formula	symmetry	method	remark	bulk over shear modulus	longitudinal sound speed [km/s]	transverse sound speed [km/s]	mean sound speed [km/s]	Debye temperature [K]	minimum lattice thermal conductivity [W/(m K)]	lab value
SrCo(SO4)2	R-3	r2SCAN+U	-	1.70	5.50	3.15	3.50	459	1.3	-
Sr2RuGa3	P63/mmc	r2SCAN meta-GGA	metallic, and in good metals electrons carry most of the heat	1.51	4.12	2.44	2.70	289	0.64	-
Sc6Sn2B	Fm-3m	r2SCAN meta-GGA	metallic, and in good metals electrons carry most of the heat	1.58	5.54	3.24	3.60	386	0.87	-
BiAsSe3	R3m	r2SCAN+rVV10	-	1.83	3.09	1.74	1.93	194	0.42	-
β-CdC2O4	-	r2SCAN meta-GGA	-	1.96	4.71	2.60	2.89	378	1.1	-
La2(CN2)3	C2/m	r2SCAN meta-GGA	-	3.01	5.67	2.72	3.06	369	1.0	-
Sr2Ca6Rh	Fm-3m	r2SCAN meta-GGA	metallic, and in good metals electrons carry most of the heat	1.91	3.52	1.96	2.18	188	0.35	-
CaSc4Ag5	P4/mmm	r2SCAN meta-GGA	metallic, and in good metals electrons carry most of the heat	2.46	4.37	2.25	2.51	272	0.65	-
CsFe3(SeO3)2F6	P-3m1	r2SCAN+U	-	1.74	4.60	2.62	2.92	350	0.89	-
Na3MnAs2	Ibam	r2SCAN meta-GGA	metallic, and in good metals electrons carry most of the heat	2.02	3.38	1.85	2.06	213	0.47	-
Nb12GaSn3	Pmmm	r2SCAN meta-GGA	metallic, and in good metals electrons carry most of the heat	4.58	5.03	2.07	2.34	264	0.73	-
Cs2TeO4	Pnma	r2SCAN meta-GGA	-	3.02	2.57	1.23	1.39	143	0.34	-
Zr6MoZn	I4/mmm	r2SCAN meta-GGA	metallic, and in good metals electrons carry most of the heat	2.34	4.89	2.55	2.86	309	0.73	-
ordered ZnSe0.2S0.8	P3m1	r2SCAN meta-GGA	-	2.22	5.23	2.78	3.10	339	0.81	-
ScFeCo	Imma	r2SCAN meta-GGA	metallic, and in good metals electrons carry most of the heat	1.97	5.92	3.26	3.63	446	1.2	-
Ca3Ge(SO4)2(OH)6·3H2O	P63/mmc	r2SCAN meta-GGA	-	1.81	6.09	3.44	3.82	535	1.6	-
Ta4Nb2W3	P-3m1	r2SCAN meta-GGA	metallic, and in good metals electrons carry most of the heat	3.62	4.48	2.01	2.27	262	0.71	-
Ca2MnRh4As3	P-4m2	r2SCAN meta-GGA	metallic, and in good metals electrons carry most of the heat	2.91	5.09	2.47	2.78	318	0.82	-
BaAg6Al4	P-6m2	r2SCAN meta-GGA	metallic, and in good metals electrons carry most of the heat	2.75	4.05	2.00	2.25	248	0.61	-
YPt3Ga4	P4/mmm	r2SCAN meta-GGA	metallic, and in good metals electrons carry most of the heat	5.74	3.90	1.47	1.66	188	0.55	-
ScGaO3	P63/mmc	r2SCAN meta-GGA	-	2.19	8.16	4.35	4.86	650	1.9	-
HfNbAl6	P4/mmm	r2SCAN meta-GGA	metallic, and in good metals electrons carry most of the heat	1.17	6.97	4.40	4.85	568	1.4	-
SrFe2OS2	Pmmn	r2SCAN meta-GGA	-	1.89	4.99	2.78	3.10	347	0.83	-
BaCaN	R3m	r2SCAN+rVV10	metallic, and in good metals electrons carry most of the heat	2.66	3.42	1.71	1.92	187	0.41	-
SrSnF6	R-3	r2SCAN meta-GGA	-	0.42	2.06	1.55	1.67	183	0.39	-
PtSbS4	C2/m	r2SCAN+rVV10	metallic, and in good metals electrons carry most of the heat	2.19	3.33	1.78	1.98	213	0.50	-
Ca2MoNi3P4	P-4m2	r2SCAN meta-GGA	metallic, and in good metals electrons carry most of the heat	1.97	6.40	3.52	3.93	473	1.2	-
rhombohedral AgBiSe2	R-3m	r2SCAN meta-GGA	-	3.06	3.33	1.59	1.79	182	0.43	AgBiSe2 (alloy, Fm-3m): longitudinal speed of sound = 2.889 km/s (ultrasonic measurement), transverse speed of sound = 1.459 km/s (ultrasonic measurement), mean speed of sound = 1.636 km/s (Debye average of measured ultrasonic speeds)
Nd3Ni13B2	P6/mmm	r2SCAN meta-GGA	metallic, and in good metals electrons carry most of the heat	2.14	5.48	2.94	3.29	416	1.1	Debye temperature = 285.9 K (from data over 0.3-300 K)
Ag9Ga2Sn	P4/mmm	r2SCAN meta-GGA	metallic, and in good metals electrons carry most of the heat	4.12	3.59	1.53	1.73	199	0.55	-
Ca4N2HBr	R-3m	r2SCAN meta-GGA	-	1.42	6.01	3.62	4.00	454	1.1	-
NiSnBi	R-3m	r2SCAN+rVV10	metallic, and in good metals electrons carry most of the heat	3.11	2.95	1.40	1.57	165	0.40	-